DFT results

Task: estimate the SevenNet-0 (machine-learned potential) result for Ta2V3 (space group Fmmm) (at 4 GPa).
Answer: lowest optical phonon at the zone centre (negative if imaginary) 47.58 cm⁻¹

Q: What does HLE16 give for Al2S2Se (space group No. 44)?
A: The theoretical band gap is 2.4 eV.

Task: estimate the r2SCAN+D3(BJ) result for GeH3Cl (space group Cmc21) (at 3 GPa).
Answer: lowest optical phonon at the zone centre (negative if imaginary) 60.36 cm⁻¹

Task: estimate the PBEsol result for GaAgSe2 (space group No. 115).
Answer: elastic constant C44 24.12 GPa, Poisson's ratio (Hill average) 0.363, longitudinal speed of sound in a polycrystal 3.837 km/s, transverse speed of sound in a polycrystal 1.780 km/s and elastic Debye temperature 206.0 K
Experimentally, GaAgSe2 (chalcopyrite, I-42d) has a Debye temperature of 156 K.

Task: estimate the r²SCAN result for MoW2Nb2C5 (space group No. 156).
Answer: energy of formation -0.2 eV/atom

Q: What does AM05 give for CaZn7S5Se3 (space group P3m1) (remark: doubtful: it includes the strain energy of another functional's geometry)?
A: The energy of formation is -0.8 eV/atom.

Task: estimate the LDA result for Al3Li2Sr (space group No. 191).
Answer: lowest optical phonon at the zone centre (negative if imaginary) 114.6 cm⁻¹

Q: What does PBEsol give for Ca3PBr3 (space group No. 221) (uniaxially strained by -1% along [001]) (remark: without LO-TO splitting)?
A: The top optical phonon is 242 cm-1.

Task: estimate the PET-OMat-S+D3(BJ) (machine-learned potential) result for CdI2-type SiS2 (space group No. 164).
Answer: volume 18 Å³/atom
Experiment gives SiS2 (I-42d) a volume of 21.34 Å³/atom (diffraction).

Q: What does MACE-MPA-0 (machine-learned potential) give for Ta2MoC2Si (space group I4mm)?
A: The bulk modulus is 238 GPa.

Q: What does SevenNet-0+D3(BJ) (machine-learned potential) give for chalcopyrite-type SnZnSb2 ((110) in-plane biaxial strain of -0.75%)?
A: The energy relative to the unstrained cell is 0.468 meV/atom and the mean in-plane stress, positive in tension is -0.318 GPa.

Task: estimate the r²SCAN result for BaZnGa2Ge (space group I-4m2).
Answer: resistivity times mean free path, ρλ (along c) 42.35 10⁻¹⁶ Ω m²

Task: estimate the AM05 result for zinc-blende SrO (space group F-43m).
Answer: energy relative to the rocksalt structure 152.2 meV/atom

Q: What does MN12-SX give for MgCd2S3 (space group Immm)?
A: The theoretical band gap is 1.9 eV.

Task: estimate the HISS result for Ga2AgCuSe2Te2 (space group No. 1) (using the CuAgAl2Se2Te2 cell parameters).
Answer: theoretical band gap 1.7 eV

Task: estimate the HSE06 result for CdZn3S3Te (space group P3m1).
Answer: theoretical smallest direct gap 1.132 eV

Q: What does r²SCAN give for La2Co2AlSi (space group P4mm)?
A: The density is 6.027 g/cm³, the mean distance to the nearest neighbour is 2.568 Å, the lattice constant a is 4.075 Å, the lattice constant c is 7.477 Å and the mean distance from the Al site to its 4 nearest neighbours is 2.398 Å.

Q: What does r2SCAN+SOC give for CaMgPtGe2 (space group I-4m2)?
A: The energy of formation is -0.7 eV/atom.

Q: What does LDA give for InPdTiMg (space group No. 99) (using the MgTiCuIn cell parameters)?
A: The density of states within about 0.2 eV of the Fermi level is 0.918 states/eV per atom and the mean Fermi velocity is 2.780 10⁵ m/s.

Q: What does r²SCAN give for GaCaN (space group No. 123)?
A: The density is 4.185 g/cm³, the mean distance to the nearest neighbour is 2.159 Å, the lattice constant a is 3.504 Å, the lattice constant c is 4.000 Å and the mean distance from the Ga site to its 2 nearest neighbours is 2.000 Å.
When GaCaN (phase not stated) is measured, the density is 4.268 g/cm³ (tetragonal, X-ray density).

Q: What does OFR2 give for Ag2RbCsSe2 (space group No. 99) (using the CsRbNa2Se2 cell parameters)?
A: The theoretical band gap is 0.8 eV.

Q: What does DD-RSH-CAM give for Cs2HfCl4Br2 (space group I4/mmm)?
A: The theoretical band gap is 6.7 eV.

Q: What does PET-OMAD-S (machine-learned potential) give for SnCdAg2Se2Te2 (space group No. 42)?
A: The lowest optical phonon at the zone centre (negative if imaginary) is 25.42 cm⁻¹.

Q: What does MACE-MPA-0 (machine-learned potential) give for Al2CdSeTe3 (space group No. 1)?
A: The shear modulus (Hill average) is 16.67 GPa, the Young's modulus (Hill average) is 42.33 GPa, the Poisson's ratio (Hill average) is 0.270, the longitudinal speed of sound in a polycrystal is 3.381 km/s, the transverse speed of sound in a polycrystal is 1.898 km/s and the elastic Debye temperature is 197.6 K.